DFT results

| formula | space group | case | functional | remark | result | lab value |
|---|---|---|---|---|---|---|
| β-arsenic tritelluride | #166 | uniaxial strain ∥ [0001]: -4.5% | HISS | - | computed minimum direct energy gap 0.369 eV | unstrained As2Te3 (C2/m): band gap 1.0 eV (298 K) |
| CdZn3Se4 | R3m | +2.4% biaxial strain in the (11-20) plane, other dimensions held | DD-RSH-CAM | - | computed minimum direct energy gap 1.836 eV | CdZn3Se4 (alloy, F-43m): band gap 2.46 eV (film, 15 K, photoluminescence) |
| NaH$_{2}$N | #113 | -1.5% biaxial strain parallel to (001) | rSCAN | - | computed minimum direct energy gap 3.075 eV | - |
| GaAlN$_{2}$ | #166 | under uniaxial strain of +2.4% in the [11$\bar{2}$0] direction, other dimensions fixed | TASK | - | computed minimum direct energy gap 4.301 eV | - |
| Hg$_{2}$Zn$_{4}$S$_{3}$Se$_{3}$ | #156 | - | HSE06 | - | computed minimum direct energy gap 1.502 eV | - |
| LaLuCo$_{2}$Si$_{2}$ | #74 | uniaxial strain ∥ [100]: -1.2% | HSE06 | doubtful | computed minimum direct energy gap 0.517 eV | - |
| CsRbCd$_{2}$P$_{2}$ | #99 | +0.8% biaxial strain parallel to (001) | PBEsol0+SOC | - | computed minimum direct energy gap 1.798 eV; strain energy E$_{s}$ 0.803 meV per atom; average in-plane stress (σ$_{xx}$ + σ$_{yy}$)/2 (tensile > 0) 0.560 GPa | - |
| NaScS$_{2}$ | #166 | lattice parameters set to NaAlS$_{2}$ values | mBEEF | - | computed minimum direct energy gap 2.930 eV | - |
| In$_{6}$NP$_{4}$As | #146 | +2% biaxial strain parallel to (0001) | r2SCAN0 | doubtful | computed minimum direct energy gap 1.161 eV | - |
| ZnN6 | P21/c | - | GAM | - | computed minimum direct energy gap 3.976 eV | - |
| aluminum arsenate | #216 | - | PBEsol | doubtful: two programs disagree under PBEsol | computed minimum direct energy gap 3.871 eV | - |
| TiRhSb | #216 | lattice parameters set to TiRhBi values | HSE06 | - | computed minimum direct energy gap 2.250 eV | - |
| CdMg$_{4}$SSe$_{4}$ | #44 | - | HLE17 | - | computed minimum direct energy gap 3.068 eV | - |
| zinc-blende magnesium selenide | - | under biaxial strain of +3% in the (001) plane, other dimensions fixed | HSE06 | - | computed minimum direct energy gap 3.293 eV | unstrained MgSe (zincblende, F-43m): band gap 4.0 eV |
| Bi$_{12}$SnO$_{20}$ | #197 | - | HISS | - | computed minimum direct energy gap 4.639 eV; direction-averaged hole mass m$_{h}$ (harmonic mean) 0.954 m_0; arithmetic mean of the Voigt and Reuss shear moduli 33.92 GPa; Young's modulus (Voigt–Reuss–Hill average) 86.30 GPa; stiffness matrix element C11 134.2 GPa; stiffness matrix element C12 27.66 GPa | - |
| MgZn$_{3}$O$_{4}$ | #166 | pressure: 8 GPa | TASK | - | computed minimum direct energy gap 3.412 eV | MgZn3O4 (alloy, P63mc): band gap 3.83 eV (film, optical absorption) |
| tetragonal Cs₂Li₂OIBr | I4mm, no. 107 | - | GW (G0W0@PBEsol) | - | computed minimum direct energy gap 3.086 eV | - |
| silicon phosphide | #164 | - | r2SCAN50 | - | computed minimum direct energy gap 4.918 eV | SiP (Cmc21): band gap 1.71 eV |
| double perovskite Ba$_{2}$ScSbO$_{6}$ | - | - | WC | - | computed minimum direct energy gap 3.049 eV | band gap 4.2 eV (powder, diffuse reflectance) |
| Pb$_{2}$MgSnTe$_{4}$ | #160 | - | sX-LDA | - | computed minimum direct energy gap 0.741 eV | - |
| K$_{3}$F$_{2}$Br | #71 | - | HSE06 | - | computed minimum direct energy gap 5.839 eV; arithmetic mean of the Voigt and Reuss shear moduli 10.45 GPa; Young's modulus (Voigt–Reuss–Hill average) 26.88 GPa; Poisson's ratio (Hill) 0.286; v$_{L}$ (polycrystal) 3.726 km/s; isotropic aggregate V$_{S}$ 2.040 km/s | - |
| CaGe$_{3}$S$_{4}$ | #6 | +1.2% biaxial strain parallel to (010) | HSE06 | - | computed minimum direct energy gap 1.141 eV | - |
| LiSr$_{4}$B$_{3}$N$_{6}$ | #229 | lattice parameters set to LiCa$_{4}$B$_{3}$N$_{6}$ values | SCAN | - | computed minimum direct energy gap 3.712 eV | - |
| MgHgZn2S4 | R3m | -1.2% biaxial strain in the (0001) plane | HSE06 | - | computed minimum direct energy gap 1.937 eV; strain energy E$_{s}$ 2.383 meV per atom; average in-plane stress (σ$_{xx}$ + σ$_{yy}$)/2 (tensile > 0) -1.458 GPa | - |